Relaxed structures from a DFT study of interstitial Cu in HfSiO4 (I41/amd)

They can include metastable forms and reference structures, such as a clean host or a free molecule. Learned potentials proposed many of the starting structures, and made any amorphous part.

A periodic cell (CuHf16O64Si16, charge +1), relaxed in r2SCAN with forces of up to 0.18 eV/Å left:
97
Lattice="6.5812 -6.5812 5.9708 6.5812 6.5812 5.9708 -6.5812 -6.5812 5.9708" pbc="T T T"
Cu 1.646 0.046 1.495
O -1.222 -1.69 2.637
O 1.222 -1.699 2.648
Si -0.015 -1.666 3.729
Hf 3.308 1.659 3.755
O 3.278 -0.445 4.112
O 3.316 -2.881 4.152
O 0.002 -2.874 4.809
O -0.014 -0.429 4.783
Hf 0.012 -4.945 5.214
Si 3.283 -1.645 5.221
O 2.071 -4.95 5.633
O -4.495 -4.916 5.643
O -2.051 -4.88 5.595
O 4.497 -4.941 5.625
O 2.067 1.628 5.624
O 4.495 1.629 5.634
O 2.062 -1.651 6.292
O 4.501 -1.634 6.295
Si -3.229 -4.864 6.688
Si 3.284 -4.944 6.715
Hf -0.009 -1.655 6.713
Hf 6.573 -1.642 6.712
Si 3.275 1.632 6.716
Hf 6.477 4.827 6.676
O -0.021 -6.163 7.125
O -0.006 -3.724 7.13
O 6.552 -3.706 7.108
O 6.583 0.409 7.12
O 6.558 2.823 7.113
O 6.386 -6.132 7.155
O 3.294 -6.162 7.793
O -3.099 -6.131 7.765
O -3.28 -3.708 7.81
O 3.28 -3.723 7.788
O 3.273 0.417 7.796
O 3.276 2.855 7.788
Hf -3.205 -8.338 8.241
Hf 3.274 -8.233 8.211
Si -0.011 -4.944 8.202
Si 6.505 -4.863 8.23
Hf 3.281 -1.654 8.205
Si 6.575 1.614 8.205
O -1.191 -8.255 8.624
O 1.225 -8.228 8.617
O 5.351 -1.659 8.62
O 7.787 -1.654 8.619
O -1.23 -1.637 8.622
O 1.21 -1.647 8.625
O 1.203 -4.951 9.285
O -1.221 -4.938 9.294
O 5.325 -4.882 9.321
O 7.769 -4.912 9.275
O 5.359 1.626 9.273
O 7.797 1.641 9.278
Si 0.025 -8.237 9.702
Hf 3.262 -4.943 9.703
Si 6.569 -1.653 9.698
Si -0.011 -1.644 9.696
Hf 3.292 1.641 9.68
Hf 9.862 1.616 9.709
O 3.278 -9.448 10.105
O 3.288 -7.016 10.112
O 3.267 -2.873 10.109
O 9.849 -2.873 10.117
O 3.291 -0.429 10.134
O 9.857 -0.438 10.116
O 0.004 -9.455 10.772
O -0.002 -7.02 10.773
O -0.041 -2.88 10.765
O 6.577 -2.868 10.783
O -0.01 -0.444 10.805
O 6.564 -0.435 10.777
Hf -0.032 -11.505 11.164
Si 3.285 -8.235 11.191
Hf -0.009 -4.963 11.181
Hf 6.565 -4.94 11.208
Si 3.284 -1.665 11.19
Si 9.829 -1.656 11.187
O 4.496 -4.956 11.616
O 2.057 -4.941 11.61
O 2.066 -8.238 12.269
O 4.503 -8.239 12.269
O 2.044 -1.693 12.265
O 4.492 -1.693 12.282
O 11.046 -1.673 12.264
O 8.629 -1.646 12.273
Si 3.278 -4.968 12.683
Hf 6.579 -1.652 12.675
O 6.58 -6.164 13.092
O 6.578 -3.727 13.101
O 3.271 -6.173 13.767
O 3.294 -3.76 13.777
Hf 3.28 -8.225 14.177
Si 6.579 -4.95 14.174
O 5.358 -4.951 15.254
O 7.787 -4.951 15.266

A periodic cell (CuHf16O64Si16, charge -1), relaxed in r2SCAN with forces of up to 0.23 eV/Å left:
97
Lattice="6.5812 -6.5812 5.9708 6.5812 6.5812 5.9708 -6.5812 -6.5812 5.9708" pbc="T T T"
Cu 1.354 0.103 1.712
O 1.247 -1.76 2.659
O -1.208 -1.668 2.653
Si 0.009 -1.686 3.733
Hf 3.248 1.672 3.754
O 3.211 -2.808 4.07
O 3.272 -0.41 4.13
O 0.025 -2.894 4.817
O 0.038 -0.462 4.794
Si 3.287 -1.643 5.202
Hf 0.119 -4.962 5.255
O 4.449 -4.502 5.365
O -4.441 -4.877 5.582
O -1.997 -4.933 5.639
O 2.087 1.636 5.648
O 4.511 1.643 5.638
O 2.2 -5.059 5.672
O 2.094 -1.684 6.311
O 4.521 -1.643 6.261
Si 3.595 -5.046 6.719
Si -3.237 -4.897 6.675
Hf 0.021 -1.654 6.716
Hf 6.595 -1.679 6.716
Si 3.301 1.619 6.728
Hf 6.474 4.897 6.7
O 5.268 -5.776 6.975
O 0.048 -3.733 7.137
O 6.58 -3.7 7.127
O 6.601 0.413 7.127
O 6.581 2.842 7.123
O 0.005 -6.175 7.153
O -3.25 -6.17 7.739
O 3.419 -3.781 7.799
O -3.261 -3.727 7.798
O 3.315 0.388 7.787
O 3.289 2.835 7.805
O 3.083 -6.192 7.861
Si 6.407 -5.053 8.095
Hf -3.229 -8.325 8.205
Hf 3.268 -8.224 8.23
Si 0.001 -4.946 8.22
Hf 3.313 -1.711 8.195
Si 6.588 1.625 8.211
O -1.204 -8.252 8.634
O 1.217 -8.259 8.615
O -1.199 -1.635 8.619
O 1.233 -1.644 8.647
O 5.377 -1.644 8.611
O 7.814 -1.638 8.639
O -1.237 -4.945 9.277
O 1.187 -4.906 9.325
O 7.76 -4.823 9.333
O 5.378 1.626 9.282
O 7.807 1.639 9.294
O 5.357 -4.945 9.37
Si 0.021 -8.236 9.703
Hf 3.281 -4.967 9.684
Si 6.584 -1.651 9.7
Si 0.005 -1.632 9.713
Hf 3.309 1.625 9.698
Hf 9.879 1.664 9.7
O 3.318 -9.452 10.106
O 3.291 -7.03 10.144
O 3.291 -2.885 10.102
O 9.869 -2.859 10.105
O 3.31 -0.451 10.128
O 9.92 -0.434 10.127
O 0.054 -9.444 10.772
O 0.014 -7.013 10.768
O -0.035 -2.86 10.779
O 6.554 -2.846 10.796
O -0.032 -0.432 10.831
O 6.586 -0.432 10.781
Hf 6.585 -4.934 11.149
Hf -0.077 -11.495 11.221
Si 3.307 -8.255 11.203
Hf 0 -4.945 11.192
Si 3.289 -1.678 11.189
Si 9.836 -1.656 11.19
O 4.514 -4.974 11.622
O 2.07 -4.948 11.613
O 2.093 -8.257 12.282
O 4.53 -8.258 12.274
O 2.074 -1.714 12.271
O 4.508 -1.687 12.274
O 8.618 -1.674 12.252
O 11.022 -1.714 12.291
Si 3.295 -4.982 12.677
Hf 6.583 -1.668 12.68
O 6.63 -6.179 13.071
O 6.595 -3.736 13.093
O 3.276 -6.195 13.75
O 3.315 -3.764 13.754
Hf 3.301 -8.232 14.182
Si 6.617 -4.969 14.158
O 5.38 -5.002 15.196
O 7.82 -4.973 15.243

A periodic cell (CuHf16O64Si16, charge -2, atomic moments summing to 0.7 μB), relaxed in r2SCAN with forces of up to 0.25 eV/Å left:
97
Lattice="6.5812 -6.5812 5.9708 6.5812 6.5812 5.9708 -6.5812 -6.5812 5.9708" pbc="T T T"
Cu 1.816 0.216 1.893
O -1.217 -1.665 2.645
O 1.22 -1.626 2.648
Si -0.011 -1.629 3.733
Hf 3.317 1.678 3.681
O 3.306 -2.856 4.135
O 3.341 -0.426 4.12
O -0.002 -2.853 4.805
O 0.001 -0.41 4.798
Hf -0.035 -4.943 5.241
Si 3.287 -1.636 5.209
O -2.116 -5 5.578
O -4.487 -4.9 5.6
O 2.068 -4.899 5.602
O 4.487 -4.922 5.619
O 2.047 1.587 5.685
O 4.499 1.587 5.717
O 4.489 -1.655 6.307
O 2.058 -1.648 6.278
Si 3.268 -4.947 6.693
Hf -0.026 -1.69 6.718
Hf 6.569 -1.66 6.719
Si 3.261 1.606 6.748
Hf 6.549 4.9 6.678
Si -3.237 -5.116 6.849
O 0.17 -6.179 7.062
O 6.417 -6.168 7.065
O -0.164 -3.772 7.113
O 6.551 -3.722 7.118
O 6.558 2.848 7.138
O 6.581 0.401 7.154
O 3.268 -6.18 7.755
O -3.3 -3.686 7.763
O 3.24 -3.742 7.786
O 3.256 0.396 7.837
O 3.27 2.844 7.808
O -2.034 -5.799 7.953
Hf -3.154 -8.257 8.189
Hf 3.296 -8.255 8.209
Si -0.342 -5.039 8.202
Hf 3.273 -1.663 8.207
Si 6.564 1.628 8.213
Si 6.637 -4.907 8.259
O -1.132 -8.291 8.605
O 1.264 -8.244 8.644
O -1.237 -1.652 8.637
O 1.193 -1.703 8.595
O 5.341 -1.661 8.617
O 7.77 -1.663 8.629
O 1.07 -5.048 9.239
O 5.329 -4.975 9.267
O 5.346 1.639 9.281
O 7.787 1.663 9.277
O 7.682 -4.494 9.506
O -1.187 -4.5 9.552
Si 0.048 -8.236 9.711
Hf 3.201 -4.971 9.651
Si -0.005 -1.656 9.695
Si 6.549 -1.648 9.704
Hf 9.855 1.649 9.693
Hf 3.268 1.632 9.769
O 3.309 -9.439 10.108
O 3.287 -7.021 10.103
O 3.29 -2.903 10.09
O 9.839 -2.838 10.109
O 3.243 -0.482 10.115
O 9.854 -0.414 10.13
O 0.005 -0.416 10.742
O 6.587 -0.404 10.74
O 0.017 -9.442 10.79
O -0.047 -7.015 10.774
O 0.068 -2.807 10.837
O 6.444 -2.788 10.855
Hf 0.021 -11.511 11.199
Si 3.283 -8.233 11.191
Hf -0.021 -4.911 11.185
Hf 6.55 -4.893 11.211
Si 3.263 -1.699 11.188
Si 9.852 -1.642 11.186
O 2.055 -4.956 11.581
O 4.476 -4.948 11.6
O 2.043 -1.806 12.239
O 2.055 -8.211 12.254
O 4.498 -8.21 12.266
O 8.647 -1.677 12.269
O 11.071 -1.679 12.258
O 4.485 -1.635 12.271
Si 3.265 -4.961 12.673
Hf 6.593 -1.621 12.674
O 6.546 -6.19 13.128
O 6.578 -3.736 13.104
O 3.259 -6.172 13.759
O 3.276 -3.745 13.757
Hf 3.267 -8.273 14.168
Si 6.563 -4.956 14.179
O 5.347 -4.926 15.256
O 7.78 -4.941 15.252

A periodic cell (CuHf16O64Si16, charge -3), relaxed in r2SCAN with forces of up to 0.23 eV/Å left:
97
Lattice="6.5812 -6.5812 5.9708 6.5812 6.5812 5.9708 -6.5812 -6.5812 5.9708" pbc="T T T"
O -1.124 -1.751 2.555
O 1.311 -1.655 2.608
Si 0.135 -2.592 3.295
Hf 3.273 1.666 3.742
O 3.318 -2.849 4.159
O 3.311 -0.408 4.172
O 0.05 -2.873 4.902
O -0.011 -0.333 4.96
Si 3.308 -1.633 5.241
Hf 0.019 -4.987 5.267
O -4.489 -4.938 5.643
O 4.48 1.66 5.611
O -2.054 -4.953 5.693
O 2.101 -4.932 5.662
O 4.532 -4.916 5.686
O 2.073 1.689 5.675
O 4.51 -1.665 6.336
O 2.095 -1.646 6.311
Hf -0.039 -1.579 6.623
Hf 6.607 5.008 6.619
Si -3.292 -4.925 6.735
Si 3.304 -4.937 6.749
Hf 6.605 -1.482 6.743
Si 3.308 1.641 6.727
O 6.585 2.898 6.898
O 6.609 -6.092 7.114
O -0.009 -3.703 7.131
O 0.06 -6.142 7.168
O 6.605 -3.65 7.154
O 6.586 0.584 7.201
O 3.235 -6.162 7.818
O -3.296 -6.145 7.809
O -3.334 -3.719 7.813
O 3.279 -3.731 7.826
O 3.282 0.419 7.787
O 3.386 2.844 7.803
Hf 3.228 -8.258 8.243
Hf -3.2 -8.196 8.248
Si -0.026 -4.893 8.215
Si 6.599 -4.89 8.209
Hf 3.294 -1.648 8.211
Si 6.631 1.923 8.31
O 1.178 -8.643 8.377
O -1.211 -1.595 8.592
O 1.246 -1.6 8.608
O 5.376 -1.602 8.635
O -1.076 -8.092 8.683
O 7.818 -1.586 8.655
O -1.261 -4.901 9.261
O 1.166 -4.852 9.311
O 5.35 -4.934 9.256
O 7.798 -4.91 9.303
O 7.883 1.407 9.339
O 5.352 1.503 9.347
Si 0.012 -1.564 9.648
Si 0.328 -8.085 9.727
Hf 3.214 -4.994 9.736
Si 6.592 -1.618 9.713
Hf 9.875 1.634 9.721
Hf 3.34 1.667 9.724
O 2.026 -7.323 9.962
Cu 4.87 -6.993 9.95
O 3.305 -9.455 10.133
O 3.314 -2.869 10.113
O 9.891 -2.85 10.104
O 3.317 -0.43 10.119
O 9.958 -0.41 10.099
O -0.012 -2.782 10.706
O 0.017 -0.338 10.731
O 0.167 -9.335 10.821
O 6.581 -2.857 10.756
O 6.562 -0.447 10.837
O -0.18 -6.941 10.869
Si 3.227 -8.041 11.067
Hf 0.032 -11.386 11.205
Hf 6.586 -4.958 11.249
Hf -0.024 -4.904 11.214
Si 3.313 -1.65 11.188
Si 9.905 -1.624 11.168
O 2.096 -4.966 11.611
O 4.505 -4.806 11.62
O 2.086 -1.615 12.229
O 8.664 -1.607 12.199
O 11.107 -1.597 12.245
O 4.447 -8.295 12.304
O 2.101 -8.107 12.336
O 4.507 -1.648 12.304
Si 3.308 -4.895 12.699
Hf 6.587 -1.689 12.693
O 6.476 -3.753 13.055
O 6.585 -6.136 13.209
O 3.393 -6.107 13.768
O 3.256 -3.688 13.787
Hf 3.311 -8.204 14.115
Si 6.585 -4.88 14.216
O 7.826 -4.865 15.259
O 5.39 -4.819 15.315

A periodic cell (CuHf16O64Si16, charge -4, atomic moments summing to 0.7 μB), relaxed in r2SCAN with forces of up to 0.27 eV/Å left:
97
Lattice="6.5812 -6.5812 5.9708 6.5812 6.5812 5.9708 -6.5812 -6.5812 5.9708" pbc="T T T"
O 1.24 -1.657 2.696
O -1.335 -1.668 2.78
Si -0.031 -1.649 3.708
Hf 3.276 1.615 3.704
O 3.214 -2.876 4.21
O 3.294 -0.419 4.217
O -0.027 -2.853 4.826
O -0.024 -0.442 4.814
Hf -0.113 -4.927 5.243
Si 3.259 -1.647 5.25
O -4.45 -4.586 5.365
O 4.416 -4.863 5.622
O 4.486 1.658 5.615
O -2.182 -5.026 5.681
O 1.968 -4.944 5.683
O 2.026 1.662 5.667
O 4.486 -1.681 6.32
O 2.037 -1.63 6.316
Si -3.58 -5.074 6.741
Si 3.211 -4.89 6.714
Hf 6.549 -1.694 6.725
Hf -0.021 -1.625 6.702
Si 3.275 1.646 6.69
O -5.231 -5.85 7.007
O -0.04 -6.149 7.133
O -0.07 -3.705 7.14
O 6.585 -3.74 7.149
O 6.542 2.844 7.076
Cu 5.38 -6.71 7.248
O 6.543 0.402 7.164
O 3.33 0.415 7.735
O 3.286 -6.139 7.773
O -3.447 -3.763 7.792
O 3.236 -3.692 7.799
O 3.298 2.86 7.771
O -3.037 -6.162 7.912
Si 6.655 -5.139 8.107
Hf -3.233 -8.337 8.202
Hf 3.259 -8.267 8.213
Si -0.027 -4.932 8.211
Hf 3.282 -1.624 8.246
Si 6.592 1.67 8.191
O -1.178 -8.183 8.621
O 5.364 -1.672 8.613
O 1.178 -1.594 8.573
O 7.775 -1.646 8.623
O 1.222 -8.23 8.655
O -1.25 -1.628 8.659
O 1.225 -4.964 9.236
O -1.193 -4.877 9.331
O 5.381 -4.853 9.345
O 5.383 1.686 9.296
O 7.813 1.714 9.262
O 7.754 -4.98 9.367
Si 0.001 -8.233 9.719
Si 0.006 -1.636 9.698
Si 6.559 -1.641 9.704
Hf 9.928 1.632 9.711
Hf 3.298 1.662 9.682
Hf 3.307 -4.89 9.752
O 3.366 -0.406 10.035
O 3.32 -9.388 10.073
O 3.282 -6.984 10.111
O 9.837 -2.862 10.104
O 3.252 -2.807 10.083
O 9.815 -0.443 10.1
O 0.123 -2.889 10.712
O -0.051 -9.462 10.772
O -0.028 -7.027 10.801
O 6.574 -2.83 10.802
O 0.127 -0.445 10.798
O 6.552 -0.403 10.752
Si 3.271 -8.201 11.177
Hf 0.014 -4.938 11.2
Hf 6.512 -4.915 11.162
Si 9.811 -1.653 11.193
Si 3.106 -1.582 11.246
Hf 0.073 -11.554 11.281
O 2.048 -5.111 11.547
O 4.425 -4.791 11.618
O 4.48 -1.633 12.233
O 2.044 -8.231 12.25
O 4.467 -8.218 12.289
O 8.574 -1.654 12.254
O 11.003 -1.615 12.281
Hf 0.822 -1.681 12.499
Si 3.188 -4.646 12.742
O 2.396 -3.07 12.703
Hf 6.503 -1.647 12.688
O 6.474 -6.149 13.066
O 6.543 -3.712 13.139
O 3.159 -6.067 13.735
O 3.925 -3.856 14.067
Hf 3.245 -8.199 14.154
Si 6.554 -4.966 14.189
O 7.867 -4.975 15.116
O 5.483 -5.156 15.401

A periodic cell (CuHf16O64Si16, charge -5), relaxed in r2SCAN with forces of up to 0.19 eV/Å left:
97
Lattice="6.5812 -6.5812 5.9708 6.5812 6.5812 5.9708 -6.5812 -6.5812 5.9708" pbc="T T T"
O -1.066 -1.867 2.501
O 1.338 -1.661 2.598
Si 0.201 -2.638 3.273
Hf 3.27 1.648 3.747
O 3.312 -0.417 4.138
O 3.315 -2.854 4.167
O 0.07 -2.88 4.885
O 0.037 -0.333 4.967
Si 3.312 -1.617 5.235
Hf 0.031 -4.993 5.276
O 2.096 -4.953 5.643
O 4.456 1.634 5.608
O 4.529 -4.95 5.671
O -4.495 -4.909 5.652
O -2.051 -4.918 5.696
O 2.058 1.685 5.679
O 2.088 -1.58 6.284
O 4.53 -1.599 6.302
Hf -0.025 -1.576 6.632
Hf 6.595 4.985 6.61
Si -3.29 -4.932 6.734
Hf 6.609 -1.489 6.742
Si 3.291 1.644 6.739
Si 3.296 -4.906 6.753
O 6.454 2.886 6.902
O 6.6 -6.101 7.123
O 0.016 -3.707 7.134
O 6.593 -3.661 7.141
O 0.048 -6.143 7.17
O 6.601 0.567 7.198
O 3.29 -3.586 7.625
O -3.292 -6.168 7.784
O 3.202 -6.135 7.796
O -3.328 -3.74 7.826
O 3.28 0.433 7.806
O 3.371 2.855 7.81
Hf -3.191 -8.252 8.213
Si -0.001 -4.895 8.229
Si 6.579 -4.889 8.215
Hf 3.297 -1.67 8.223
Hf 3.235 -8.216 8.303
Si 6.646 1.897 8.3
O 1.16 -8.648 8.371
O -1.214 -1.611 8.614
O 1.234 -1.578 8.595
O 5.389 -1.586 8.622
O -1.089 -8.108 8.678
O 7.823 -1.602 8.675
O -1.265 -4.894 9.251
O 1.168 -4.866 9.333
O 5.355 -4.898 9.27
O 7.805 -4.909 9.284
O 7.868 1.335 9.35
O 5.358 1.545 9.351
Si 0.017 -1.557 9.65
Si 0.32 -8.08 9.711
Si 6.586 -1.618 9.714
Hf 9.869 1.615 9.718
Hf 3.341 1.751 9.736
Cu 5.033 -7.086 9.844
O 2.01 -7.288 9.897
Hf 3.203 -5.369 9.956
O 9.894 -2.868 10.123
O 3.308 -2.846 10.061
O 9.957 -0.43 10.1
O 3.321 -9.357 10.165
O 3.32 -0.385 10.155
O -0.013 -2.769 10.709
O 0.029 -0.331 10.727
O 0.162 -9.328 10.807
O 6.588 -2.85 10.758
O 6.522 -0.446 10.836
O -0.166 -6.939 10.858
Si 3.269 -7.78 11.148
Hf 0.015 -11.388 11.207
Hf -0.035 -4.886 11.202
Hf 6.55 -4.949 11.234
Si 3.307 -1.666 11.157
Si 9.895 -1.63 11.18
O 1.98 -4.764 11.708
O 4.531 -4.722 11.66
O 2.088 -1.644 12.227
O 8.632 -1.602 12.171
O 11.109 -1.58 12.235
O 4.476 -8.271 12.339
O 4.5 -1.679 12.296
O 2.084 -8.143 12.357
Si 3.282 -5.014 12.66
Hf 6.589 -1.695 12.687
O 6.504 -3.755 13.056
O 6.556 -6.137 13.222
O 3.384 -6.147 13.824
O 3.266 -3.766 13.808
Hf 3.314 -8.231 14.135
Si 6.589 -4.878 14.218
O 7.826 -4.852 15.266
O 5.398 -4.813 15.318

A periodic cell (CuHf16O64Si16, charge -4, atomic moments summing to 0.7 μB), relaxed in r2SCAN with forces of up to 0.32 eV/Å left:
97
Lattice="6.5812 -6.5812 5.9708 6.5812 6.5812 5.9708 -6.5812 -6.5812 5.9708" pbc="T T T"
O -1.086 -1.828 2.517
O 1.325 -1.648 2.607
Si 0.18 -2.622 3.287
Hf 3.265 1.665 3.741
O 3.317 -2.844 4.171
O 3.313 -0.404 4.153
O 0.062 -2.878 4.897
O 0.023 -0.333 4.966
Si 3.311 -1.614 5.242
Hf 0.024 -4.989 5.269
O -4.494 -4.923 5.645
O 2.096 -4.941 5.641
O 4.466 1.65 5.609
O -2.054 -4.932 5.694
O 4.529 -4.939 5.669
O 2.063 1.69 5.677
O 2.091 -1.595 6.297
O 4.526 -1.611 6.316
Hf -0.025 -1.578 6.628
Hf 6.605 4.997 6.615
Si -3.293 -4.92 6.733
Si 3.296 -4.906 6.744
Hf 6.609 -1.483 6.739
Si 3.297 1.641 6.735
O 6.518 2.893 6.904
O 6.598 -6.096 7.119
O 0.011 -3.706 7.136
O 6.588 -3.654 7.149
O 0.052 -6.143 7.168
O 6.581 0.574 7.201
O 3.287 -3.629 7.687
O -3.295 -6.146 7.797
O 3.202 -6.141 7.787
O -3.338 -3.721 7.816
O 3.28 0.428 7.803
O 3.377 2.85 7.807
Hf -3.196 -8.202 8.237
Si -0.009 -4.896 8.226
Si 6.577 -4.89 8.215
Hf 3.297 -1.674 8.222
Hf 3.24 -8.231 8.264
Si 6.641 1.905 8.305
O 1.17 -8.637 8.375
O -1.212 -1.601 8.602
O 1.237 -1.587 8.6
O 5.386 -1.594 8.627
O -1.084 -8.094 8.681
O 7.824 -1.595 8.659
O -1.264 -4.892 9.257
O 1.168 -4.871 9.331
O 5.342 -4.933 9.27
O 7.792 -4.905 9.295
O 7.881 1.36 9.336
O 5.356 1.526 9.35
Si 0.014 -1.56 9.65
Si 0.319 -8.081 9.716
Si 6.591 -1.619 9.71
Hf 9.873 1.629 9.733
Hf 3.34 1.696 9.729
O 2.031 -7.285 9.924
Cu 4.979 -7.07 9.884
Hf 3.204 -5.29 9.882
O 3.312 -9.407 10.144
O 3.305 -2.886 10.09
O 9.894 -2.855 10.11
O 3.32 -0.42 10.139
O 9.96 -0.418 10.094
O -0.011 -2.777 10.708
O 0.022 -0.333 10.73
O 0.168 -9.329 10.814
O 6.582 -2.855 10.756
O 6.544 -0.448 10.835
O -0.169 -6.936 10.857
Si 3.262 -7.942 11.081
Hf 0.023 -11.386 11.207
Hf 6.565 -4.957 11.245
Hf -0.032 -4.894 11.213
Si 3.309 -1.681 11.168
Si 9.899 -1.624 11.169
O 2.033 -4.897 11.695
O 4.51 -4.785 11.662
O 2.088 -1.636 12.231
O 8.647 -1.605 12.18
O 11.103 -1.587 12.241
O 4.465 -8.289 12.317
O 2.1 -8.103 12.333
O 4.502 -1.669 12.301
Si 3.295 -4.905 12.717
Hf 6.586 -1.691 12.687
O 6.487 -3.75 13.056
O 6.573 -6.134 13.216
O 3.395 -6.114 13.788
O 3.258 -3.699 13.818
Hf 3.315 -8.207 14.115
Si 6.587 -4.876 14.217
O 7.824 -4.857 15.263
O 5.392 -4.812 15.315

A periodic cell (CuHf16O64Si16, charge +1), relaxed in r2SCAN with forces of up to 0.15 eV/Å left:
97
Lattice="6.5812 -6.5812 5.9708 6.5812 6.5812 5.9708 -6.5812 -6.5812 5.9708" pbc="T T T"
O -1.231 -1.66 2.627
O 1.193 -1.846 2.68
Cu 1.571 0.013 2.821
Si -0.071 -1.713 3.751
Hf 3.385 1.73 3.761
O 3.335 -2.859 4.128
O 3.325 -0.418 4.133
O -0.069 -2.893 4.842
O -0.015 -0.444 4.783
Hf -0.005 -4.952 5.225
Si 3.301 -1.647 5.216
O -2.073 -4.943 5.625
O 2.068 -4.929 5.628
O 4.5 -4.944 5.623
O 2.081 1.645 5.601
O 4.51 1.668 5.638
O -4.517 -4.928 5.658
O 2.066 -1.654 6.27
O 4.508 -1.627 6.299
Si -3.277 -4.925 6.705
Si 3.285 -4.932 6.707
Hf -0.003 -1.652 6.719
Hf 6.578 -1.622 6.701
Si 3.278 1.646 6.71
Hf 6.556 4.907 6.677
O -0.003 -6.158 7.129
O 6.535 -6.12 7.141
O 0.003 -3.721 7.137
O 6.508 -3.675 7.082
O 6.587 0.435 7.122
O 6.567 2.857 7.109
O -3.235 -6.169 7.777
O 3.286 -6.149 7.787
O -3.259 -3.725 7.803
O 3.289 -3.716 7.786
O 3.279 0.429 7.785
O 3.275 2.864 7.784
Hf -3.179 -8.331 8.17
Hf 3.28 -8.223 8.204
Si 0.015 -4.938 8.203
Si 6.482 -4.844 8.178
Hf 3.289 -1.646 8.199
Si 6.578 1.649 8.203
O -1.181 -8.236 8.6
O 1.231 -8.218 8.611
O 7.795 -1.653 8.614
O -1.217 -1.636 8.621
O 1.213 -1.641 8.61
O 5.358 -1.637 8.622
O -1.192 -4.926 9.297
O 1.221 -4.941 9.286
O 5.33 -4.904 9.3
O 7.755 -4.754 9.251
O 5.359 1.641 9.275
O 7.795 1.662 9.281
Si 0.025 -8.222 9.693
Hf 3.271 -4.935 9.698
Si 0.003 -1.636 9.694
Si 6.578 -1.645 9.693
Hf 3.288 1.645 9.696
Hf 9.87 1.638 9.703
O 3.297 -9.446 10.109
O 3.291 -7.012 10.11
O 3.27 -2.863 10.112
O 9.889 -2.833 10.113
O 3.282 -0.427 10.115
O 9.861 -0.416 10.107
O 0.007 -9.438 10.759
O 0.001 -7.003 10.767
O 0 -2.859 10.774
O 6.576 -2.855 10.784
O 0.009 -0.43 10.787
O 6.588 -0.431 10.774
Hf -0.007 -11.505 11.173
Si 3.289 -8.23 11.189
Hf 0.016 -4.939 11.195
Hf 6.555 -4.91 11.213
Si 3.28 -1.647 11.188
Si 9.872 -1.618 11.19
O 4.505 -4.955 11.608
O 2.072 -4.941 11.606
O 2.069 -8.236 12.264
O 4.503 -8.219 12.274
O 4.515 -1.677 12.256
O 2.081 -1.644 12.296
O 8.658 -1.641 12.264
O 11.088 -1.633 12.262
Si 3.29 -4.97 12.678
Hf 6.601 -1.642 12.669
O 6.59 -6.148 13.082
O 6.585 -3.722 13.093
O 3.274 -6.171 13.763
O 3.311 -3.756 13.756
Hf 3.286 -8.221 14.163
Si 6.584 -4.941 14.173
O 5.366 -4.946 15.249
O 7.795 -4.937 15.257

A periodic cell (CuHf16O64Si16, atomic moments summing to 0.8 μB), relaxed in r2SCAN with forces of up to 0.21 eV/Å left:
97
Lattice="6.5812 -6.5812 5.9708 6.5812 6.5812 5.9708 -6.5812 -6.5812 5.9708" pbc="T T T"
Cu 1.638 0.137 2.492
O -1.256 -1.655 2.635
O 1.153 -1.828 2.663
Si -0.072 -1.689 3.74
Hf 3.337 1.657 3.718
O 3.313 -2.887 4.151
O 3.45 -0.457 4.165
O -0.057 -2.869 4.838
O -0.019 -0.422 4.764
Hf -0.005 -4.937 5.207
Si 3.317 -1.667 5.227
O -2.066 -4.837 5.547
O 4.495 -4.956 5.63
O 2.063 -4.934 5.62
O 2.058 1.608 5.602
O -4.51 -4.971 5.667
O 4.502 1.644 5.652
O 4.505 -1.678 6.333
O 2.066 -1.64 6.272
Si -3.225 -4.925 6.677
Si 3.271 -4.941 6.705
Hf -0.008 -1.646 6.713
Hf 6.572 -1.618 6.704
Si 3.262 1.63 6.7
Hf 6.539 4.89 6.686
O -0.003 -6.143 7.108
O -0.007 -3.713 7.131
O 6.484 -3.68 7.067
O 6.577 0.428 7.12
O 6.553 2.85 7.098
O 6.502 -6.117 7.172
O -2.903 -6.171 7.657
O 3.264 -6.158 7.782
O -3.298 -3.734 7.784
O 3.257 -3.723 7.782
O 3.267 0.419 7.788
O 3.249 2.855 7.773
Hf -3.21 -8.277 8.203
Hf 3.263 -8.23 8.194
Si -0.01 -4.936 8.197
Si 6.427 -4.813 8.199
Hf 3.278 -1.653 8.206
Si 6.57 1.646 8.191
O -1.171 -8.247 8.593
O 1.228 -8.207 8.612
O -1.231 -1.639 8.62
O 1.2 -1.629 8.612
O 5.345 -1.649 8.629
O 7.776 -1.646 8.614
O 5.348 1.65 9.249
O -1.193 -4.902 9.309
O 1.202 -4.95 9.277
O 5.259 -4.899 9.294
O 7.649 -4.684 9.294
O 7.778 1.652 9.277
Si 0.019 -8.223 9.691
Hf 3.23 -4.938 9.709
Si -0.013 -1.632 9.695
Si 6.564 -1.638 9.7
Hf 3.286 1.647 9.681
Hf 9.855 1.638 9.691
O 3.262 -9.44 10.094
O 3.275 -7.01 10.115
O 3.234 -2.862 10.104
O 9.846 -2.847 10.098
O 3.295 -0.426 10.123
O 9.853 -0.424 10.107
O 0.01 -9.443 10.757
O -0.004 -7.012 10.775
O -0.006 -2.853 10.773
O 6.549 -2.836 10.801
O -0.015 -0.427 10.792
O 6.565 -0.416 10.769
Hf -0.013 -11.504 11.17
Si 3.277 -8.233 11.185
Hf -0.02 -4.938 11.183
Hf 6.542 -4.904 11.205
Si 3.269 -1.654 11.192
Si 9.849 -1.642 11.178
O 2.047 -4.947 11.606
O 4.482 -4.943 11.616
O 4.504 -1.73 12.246
O 2.062 -8.245 12.266
O 4.496 -8.23 12.264
O 11.068 -1.652 12.255
O 2.054 -1.629 12.278
O 8.638 -1.643 12.259
Si 3.263 -4.961 12.685
Hf 6.569 -1.641 12.675
O 6.568 -6.155 13.088
O 6.592 -3.727 13.095
O 3.264 -6.179 13.757
O 3.26 -3.757 13.769
Hf 3.272 -8.239 14.172
Si 6.574 -4.943 14.174
O 5.355 -4.943 15.249
O 7.785 -4.947 15.262
